{"formula": "Li3SbS3", "sg": "R-3", "case": "(0001) plane strained biaxially by -2%", "xc": "HSE06", "calculated band gap [eV]": 2.6}
{"formula": "P3AsS6", "sg": "P21/m", "xc": "HSE06+D3(BJ)", "calculated band gap [eV]": 0.8}
{"formula": "Bi2SrO6", "sg": "P-31m", "expt.": "optical gap 2.0 eV (diffuse reflectance)", "xc": "mBJ", "calculated band gap [eV]": 2.5}
{"formula": "C40 TaSi2", "case": "(0001) plane strained biaxially by +1.5%", "expt.": "unstrained TaSi2 (P6422): band gap 0 eV (a metal, no gap)", "xc": "LDA", "calculated band gap [eV]": 0.0}
{"formula": "CaC4O4", "sg": "I4_1/amd", "case": "under uniaxial strain of -1.6% in the [100] direction", "xc": "HSE06", "calculated band gap [eV]": 5.5}
{"formula": "hexagonal ZnTe", "sg": "P6_3mc", "expt.": "ZnTe (P63mc): band gap 2.3 eV (nanostructure, micro-photoluminescence of single nanowires at room temperature)", "xc": "PBEsol", "calculated band gap [eV]": 1.3}
{"formula": "MgCd4Zn3S8", "sg": "P3m1", "case": "+1.6% uniaxial strain along [0001], other dimensions held", "xc": "GAM", "calculated band gap [eV]": 1.7}
{"formula": "HfAg3LiTe4", "sg": "P-43m", "xc": "HSE06", "calculated band gap [eV]": 2.4}
{"formula": "Y2La4Si3Se3", "sg": "C2/m", "xc": "r2SCAN+SOC", "calculated band gap [eV]": 0.0}
{"formula": "Ni2Cu2Co", "sg": "I4mm", "xc": "HSE12", "calculated band gap [eV]": 0.0}
{"formula": "Zn5Be2S7", "sg": "R3m", "xc": "r2SCAN+rVV10", "calculated band gap [eV]": 3.1}
{"formula": "GePbC", "sg": "I4_1md", "xc": "TASK", "calculated band gap [eV]": 0.0}